How well do first-principles methods describe ZnS (P63mc)?

### Lattice constant a
| source | value | notes |
|---|---|---|
| HSE | 3.832 Å | calculated |
| GGA-PBEsol | 3.788 Å | calculated |
| r²SCAN | 3.81 Å | calculated |
| measured | 3.82 Å | 16-layer polytype, diffraction |

### Volume
| source | value | notes |
|---|---|---|
| PET-OMAD-S (machine-learned potential) | 19.22 Å³/atom | calculated |
| PET-OMat-S (machine-learned potential) | 20.2 Å³/atom | calculated |
| PET-MAD-S 1.6 (machine-learned potential) | 19.58 Å³/atom | calculated |
| r²SCAN+D3(BJ) | 19.27 Å³/atom | calculated |
| r²SCAN | 19.55 Å³/atom | calculated |
| HSE | 19.92 Å³/atom | calculated |
| r²SCAN+D3(BJ)-ATM | 19.35 Å³/atom | calculated |
| SevenNet-0 (machine-learned potential) | 20.25 Å³/atom | calculated |
| GGA-PBEsol | 19.21 Å³/atom | calculated |
| MACE-MPA-0 (machine-learned potential) | 20.21 Å³/atom | calculated |
| Stillinger-Weber (force field) | 19.75 Å³/atom | calculated |
| PET-MAD-S 1.6+D3(BJ) (machine-learned potential) | 19.27 Å³/atom | calculated |
| measured | 19.78 Å³/atom | 16-layer polytype, diffraction |

### Lattice constant c
| source | value | notes |
|---|---|---|
| r²SCAN | 49.77 Å | calculated |
| HSE | 50.12 Å | calculated |
| GGA-PBEsol | 49.52 Å | calculated |
| measured | 50.08 Å | 16-layer polytype, diffraction |